Computed values

According to PBE, cubic TaCu₂ [Fd3̄m, #227] has a theoretical density of 12.27 g/cm3, an average nearest-neighbor distance of 2.593 Å, a unit cell dimension a of 6.934 Å and a ⟨d⟩ from the Cu site to its 6 NNs of 2.452 Å.

At the PBEsol level, Ta2Nb3C5 [P-6m2] shows a theoretical density of 10.27 g/cm3, an average nearest-neighbor distance of 2.254 Å, a unit cell dimension a of 3.025 Å, a c-axis length of 14.29 Å and a ⟨d⟩ from the C site to its 6 NNs of 2.257 Å.

At the PBEsol level, trigonal TiNbCrN₃ [P3̄m1, #164] (P3̄m1 ordering, 33% unlike pairs) shows a theoretical density of 6.916 g/cm3, an average nearest-neighbor distance of 2.087 Å, a unit cell dimension a of 3.011 Å and a c-axis length of 14.36 Å.

At the PBE level, rhombohedral HfNbCSi [R3m, #160] shows a theoretical density of 8.680 g/cm3, an average nearest-neighbor distance of 2.355 Å, a unit cell dimension a of 3.218 Å, a c-axis length of 19.93 Å and a ⟨d⟩ from the Hf site to its 3 NNs of 2.247 Å.

At the PBE level, orthorhombic Hf₂ZrNbO₈ [Pmm2, #25] shows a theoretical density of 8.280 g/cm3, an average nearest-neighbor distance of 2.061 Å, a unit cell dimension a of 3.592 Å, a b of 3.592 Å, a c-axis length of 10.40 Å and a ⟨d⟩ from the Nb site to its 4 NNs of 2.045 Å.

At the PBEsol level, fcc copper shows a theoretical density of 9.307 g/cm3, an average nearest-neighbor distance of 2.522 Å, a unit cell dimension a of 3.566 Å and a ⟨d⟩ from the Cu site to its 12 NNs of 2.522 Å. As measured, it has a density of 8.9 g/cm³ (fcc) and a = 3.615 Å (fcc).

At the PBEsol level, cubic perovskite lanthanum titanium trioxide shows a theoretical density of 6.563 g/cm3, an average nearest-neighbor distance of 2.113 Å, a unit cell dimension a of 3.902 Å and a ⟨d⟩ from the Ti site to its 6 NNs of 1.951 Å. Measurements on it find a = 3.92 Å (diffraction).

At the PBEsol level, rhombohedral AgIn [R3̄m, #166] shows a theoretical density of 9.207 g/cm3, an average nearest-neighbor distance of 2.927 Å, a unit cell dimension a of 3.194 Å, a c-axis length of 13.64 Å and a ⟨d⟩ from the In site to its 12 NNs of 3.060 Å.